crystal & symmetry & system & measured & method & remark & result \\
\hline
Mg5In4Al & P4/mmm & (110) surface, 4.5 Å film & - & MS-PBEl & doubtful & density of states within about 0.2 eV of the Fermi level 0.518 states/eV per atom \\
IrCu & C2/m & (010) surface, 8.0 Å film & - & HSE03 & - & calculated band gap 0.0 eV \\
zinc selenide ZnSe & - & $\mathrm{Ni_{Zn}}$ defect, Ni doping level: 6.25% & undoped ZnSe (F-43m): band gap = 2.6 eV (300 K) & HSE06 & doubtful: the cells may be in different spin or electronic states, so their differences needn't come from the stated change & calculated widest gap near the Fermi level 0.879 eV; calculated gap between filled and empty levels 0.879 eV; largest spin moment on one atom 1.469 μB \\
MoAlN2 & P3m1 & - & - & rev-vdW-DF2 & - & density of states within about 0.2 eV of the Fermi level 0.747 states/eV per atom; mean Fermi velocity 2.321 10⁵ m/s \\
Ta-Ru-Pt-Pd compound TaRuPtPd & Pmmm, No. 47 & $\mathrm{Pd_{Pt}}^{0}$ defect, 32-atom cell, μ$_i$ = μ$_i$(pure element) & - & GGA-PBEsol & - & formation energy 0.5 eV \\
zinc oxide ZnO & - & $\mathrm{Rh_{Zn}}$ defect, substituted fraction x = 1/18 & - & optPBE-vdW & - & net spin moment of the cell 3.074 μB; largest spin moment on one atom 2.104 μB \\
rock-salt SnTe & - & $\mathrm{Co_{Sn}}$ defect, substituted fraction x = 1/16 & - & HSE06 & - & net spin moment of the cell 3 μB; largest spin moment on one atom 2.527 μB \\
orthorhombic Cd$_2$SnO$_4$ & - & $\mathrm{Ir_{Cd}}$ defect, substituted fraction x = 1/8 & - & r²SCAN+D3(BJ)-ATM & - & substitution energy 4.2 eV \\
full-Heusler Co$_2$FeAl & - & $\mathrm{Pb_{Co}}$ defect, substituted fraction x = 1/16 & - & PBEsol+DMFT & - & largest lasting moment of a d shell in the paramagnet 2.533 μB; largest instantaneous moment of a d shell 2.750 μB \\
iron oxide Fe$_3$O$_4$ & Amm2, No. 38 & $\mathrm{Pb_{Fe}}$ defect (site 2 of 2), substituted fraction x = 1/18 & - & BEEF-vdW & - & density of states within about 0.4 eV of the Fermi level 0.459 states/eV per atom; spin polarisation near the Fermi level -11.48 %; net spin moment of the cell 5.185 μB; largest spin moment on one atom 3.692 μB \\
lanthanum silver silicide LaAg$_2$Si$_2$ & I4/mmm, No. 139 & $\mathrm{Ga_{Si}}$ defect, substituted fraction x = 1/10 & - & SOGGA & - & density of states within about 0.4 eV of the Fermi level 0.290 states/eV per atom \\
Cu3Al & Pmmn & Ge substituting for Cu (site 1 of 2), 1 in 24 & - & GGA-PBEsol & - & density of states within about 0.4 eV of the Fermi level 0.287 states/eV per atom \\
Zr-Co-Zn compound ZrCoZn$_4$ & Pmma, No. 51 & $\mathrm{Zn_{Co}}^{0}$ defect, 24-atom cell, μ$_i$ = μ$_i$(pure element) & - & GGA-PBEsol & - & formation energy 0.4 eV \\
Ir-Co compound IrCo$_3$ & P$\bar{6}$m2, No. 187 & - & - & r²SCAN & - & magnetic moment 1.5 μB per atom \\
Ti-Pt-Sn compound TiPt$_6$Sn & P4/mmm, No. 123 & $\mathrm{Al_{Sn}}$ defect, substituted fraction x = 1/4 & - & r²SCAN & - & density of states within about 0.4 eV of the Fermi level 0.396 states/eV per atom \\
Ca-Pt-Al compound CaPtAl & P$\bar{6}$2m, No. 189 & (10$\bar{1}$0) slab, 5.9 Å thin film & - & GGA-PBEsol & doubtful & work function 2.9 eV \\
palladium phosphide Pd$_2$P & Fm$\bar{3}$m, No. 225 & (1 1 1) slab, 16.3 Å thin film & - & r²SCAN & - & work function 4.3 eV \\
scandium nickel silicide Sc$_2$Ni$_2$Si & Immm, No. 71 & - & - & GGA-PBEsol & - & calculated band gap 0.0 eV \\
CaTiIr2Ge & I-4m2 & (100) surface, 8.1 Å film & - & mBEEF & - & work function 3.8 eV \\
Rh-Pd-Zn-Al compound RhPdZnAl & P4mm, No. 99 & (1 1 0) slab, 4.3 Å thin film & - & BLYP & doubtful: it includes the strain energy of another functional's geometry & surface energy 1.1 J/m² \\
Li$_3$AgCd$_2$Ge$_2$Se$_6$Te$_2$ & P1, No. 1 & - & - & WC & doubtful: it includes the strain energy of another functional's geometry & energy of mixing from Li2CdGeSe3Te and Ag2CdGeSe3Te in the Cm structure -0.473 meV/atom \\
Rh-Cu-Zn compound Rh$_2$Cu$_2$Zn$_3$ & R$\bar{3}$m, No. 166 & (0001) slab, 6.0 Å thin film & - & GGA-PBEsol & - & surface energy 1.7 J/m² \\
NaNb3O8 & Ibam & W substituting for Nb (8-fold site), 1 in 6 & - & LDA & doubtful: it includes the strain energy of another functional's geometry & substitution energy 2.7 eV \\
tantalum tungsten aluminum carbide Ta$_2$WAlC$_2$ & P3m1, No. 156 & $\mathrm{V_{W}}^{0}$ defect (6-fold site), 48-atom cell, μ$_i$ = μ$_i$(pure element) & - & GGA-PBEsol & - & formation energy 0.4 eV \\
Zr$_2$Sn$_3$S$_5$Se$_5$ & P1, No. 1 & - & - & r²SCAN+D3(BJ) & - & lattice constant a 3.734 Å; lattice constant b 6.096 Å; lattice constant c 16.42 Å \\
L12 Pt$_3$In & - & $\mathrm{Au_{In}}$ defect, substituted fraction x = 1/8 & - & vdW-DF2 & - & density of states within about 0.4 eV of the Fermi level 0.917 states/eV per atom \\
Mg$_2$HgZnSe$_2$S$_2$ & C2, No. 5 & - & - & SCAN+rVV10 & - & volume 24 Å³ per atom \\
HfGeO4 & I41/amd & - & HfGeO4 (I41/a): volume = 10.34 Å³/atom (diffraction) & MACE-MPA-0 (machine-learned potential) & - & volume 12 Å³ per atom \\
Ti-Rh compound TiRh$_3$ & Pm$\bar{3}$m, No. 221 & $\mathrm{Re_{Ti}}$ defect, substituted fraction x = 1/8 & - & optPBE-vdW & - & density of states within about 0.4 eV of the Fermi level 0.777 states/eV per atom \\
V-Cr-Ni compound V$_5$Cr$_4$Ni & P4/mmm, No. 123 & (1 1 0) slab, 6.1 Å thin film & - & GGA-PBEsol & - & density of states within about 0.2 eV of the Fermi level 1.331 states/eV per atom \\
tantalum niobium carbide TaNb$_5$C$_6$ & P$\bar{3}$m1, No. 164 & $\mathrm{S_{C}}$ defect (site 3 of 3), substituted fraction x = 1/24 & - & MACE-MPA-0 (machine-learned potential) & - & substitution energy 0.6 eV \\
PtSSe & P-3m1 & - & - & r²SCAN+D3(BJ) & - & density of states within about 0.4 eV of the Fermi level 0.187 states/eV per atom \\